Computed values

crystal  space group  system  observed  method  remark  result
NiVSi  F-43m, no. 216  (110) facet, 3.9 Å thin film  -  DFT-PBE  -  largest atomic spin magnetic moment 0.962 μ_B
Hf2ZrS6  C2/m  sheet, 1 layer  -  DFT (LDA)  doubtful: it includes the strain energy of another functional's geometry  formation enthalpy -1.72 eV atom⁻¹
Al2CuAg  Pmmm, no. 47  (110) facet, 6.1 Å thin film  -  DFT (LDA)  -  workfunction 4.46 eV
Mn2Fe3  Fmmm  -  -  DFT-PBEsol  -  electronic DOS in a window of about ±0.2 eV centered on the Fermi energy 1.280 states/eV per atom; spin polarization P close to the Fermi level 49.90 %; largest atomic spin magnetic moment 2.081 μ_B
HfTi3O8  C222  neutral Ti vacancy (site 2 of 2), 36-atom cell, from the pure elements  -  WC  doubtful: it includes the strain energy of another functional's geometry  formation energy E_f 15.60 eV
TiC2O6  C222, no. 21  -  -  DFT-PBE  doubtful: the cell and its end members may not have kept one structure  formation energy referenced to the P6222 phases of TiO2 and CO2 -112.2 meV atom⁻¹
GaInP2  P3m1, no. 156  (11-20) facet, 8.1 Å thin film  GaInP2 (phase not stated): band gap 1.83 eV (p-type)  DFT-PBEsol  -  computed electronic band gap 1.63 eV
GeSb2SeTe3  -  Te-site Bi (next to 3 Ge) in a sheet, sublattice concentration 1/12  -  DFT-PBEsol  doubtful  workfunction 4.31 eV
VWTa2O8  P2/m, no. 10  -  -  SevenNet-l3i5 (machine-learned potential)  doubtful: it relaxed to a cell whose proportions differ from the given one's by over 8%  highest Gamma-point phonon wavenumber of the calculated cell 740.5 cm^-1
Si2GeO6  C222, no. 21  -  -  DFT-r2SCAN  -  average nearest-neighbor distance around Ge (CN = 4) 1.727 Å
TiNiGe2  Pmn21  (100) surface, 5.8 Å film  -  DFT-PBEsol  -  workfunction 4.52 eV
orthorhombic lanthanum orthotantalate  -  neutral interstitial H, supercell size: 24 atoms, reference: pure elements  -  SCAN  doubtful: it includes the strain energy of another functional's geometry  formation energy E_f 1.65 eV
Al3P2As  Imm2, no. 44  (100) facet, 7.8 Å thin film  -  PBE+D3(BJ)  doubtful: it includes the strain energy of another functional's geometry  γ_surf 1.07 J m⁻²
GaBAsSb  R3m, no. 160  -  -  DFT-PBEsol  -  lattice parameter along the a axis 3.843 Å; lattice parameter c 19.10 Å; ρ 5.653 g/cm³; mean nearest-neighbor separation 2.223 Å; smallest interatomic separation 2.077 Å
Ge3N4  P31c  In substituting for Ge (site 2 of 2), 1 in 12  -  DFT (LDA)  doubtful: the moment doesn't fit the electron count, so bands are partly filled on this k-mesh  net spin magnetization integrated over the cell 0.525 μ_B; largest atomic spin magnetic moment 0.131 μ_B
WHfSe2Te2  P-6m2  Sb substituting for Te, 1 in 8  -  PBE+D3(BJ)  -  electronic DOS in a window of about ±0.4 eV centered on the Fermi energy 0.439 states/eV per atom
Zn3BeS3Se  R3m, no. 160  (11-20) facet, 9.4 Å thin film  -  DFT-PBEsol  -  ionization potential (IP) 5.90 eV
InCu2ScO4  P-3m1, no. 164  (11-20) facet, 4.8 Å thin film  -  WC  -  ionization potential (IP) 4.17 eV
GeSi7  Pm, no. 6  -  -  DFT (LDA)  -  computed largest eigenvalue gap in the neighborhood of the Fermi level 0.216 eV; computed occupied-unoccupied gap 0.216 eV
Pb2SnSe2Te  Immm, no. 71  -  -  DFT-PBEsol  -  formation enthalpy -0.43 eV atom⁻¹
Ga3InSe4  -  free-standing 2D crystal  -  DFT-PBEsol  -  average in-plane Young's modulus Y2D 64.04 N/m; mixing enthalpy ΔH_mix with respect to InSe and GaSe in the same 2D structure 14.89 meV atom⁻¹
AlGaInScN4  Pm, no. 6  -  -  DFT-PBEsol  -  mean atomic volume 12.8 A^3/atom
SnSi2Ge3  Imm2, no. 44  (010) facet, H-terminated 6.0 Å slab  -  DFT-PBEsol  -  electron affinity χ 3.25 eV
CaF2  Pnma  In substituting for Ca, 1 in 8  -  DFT-PBE  -  lattice parameter along the a axis 6.044 Å; unit-cell parameter b 3.668 Å; lattice parameter c 7.133 Å; mean dopant–neighbour distance over the 7 closest atoms 2.420 Å; volume change per atom 1.885 %
MoRe3O12  P4/mmm, no. 123  neutral O vacancy defect (site 1 of 4), supercell size: 32 atoms, reference: pure elements  -  DFT-PBEsol  doubtful  formation energy E_f 4.03 eV
AlGaO3  R3c, no. 161  -  -  DFT-PBE  -  lattice parameter along the a axis 4.937 Å; lattice parameter c 13.34 Å
AlBSb2  R3m, no. 160  -  -  DFT-PBEsol  -  electronic DOS in a window of about ±0.4 eV centered on the Fermi energy 0.113 states/eV per atom
Mo5W  P2/m, no. 10  (100) facet, 5.4 Å thin film  -  DFT-PBEsol  -  γ_surf 3.45 J m⁻²
AlInPAs  R3m, no. 160  (11-20) facet, 4.1 Å thin film  -  DFT-PBE  -  γ_surf 0.45 J m⁻²
BN  Fmm2  under +0.75% of biaxial strain in the (010) plane  -  rev-vdW-DF2  -  lattice parameter along the a axis 2.531 Å; unit-cell parameter b 6.562 Å; lattice parameter c 4.377 Å
rutile magnesium difluoride  -  -  band gap 12.4 eV (reflectance)  HSE06@PBE  -  computed largest eigenvalue gap in the neighborhood of the Fermi level 9.282 eV; computed occupied-unoccupied gap 9.282 eV
magnesium metagermanate  C2/m, no. 12  (100) facet, 16.0 Å thin film  -  DFT-PBEsol  -  ionization potential (IP) 6.63 eV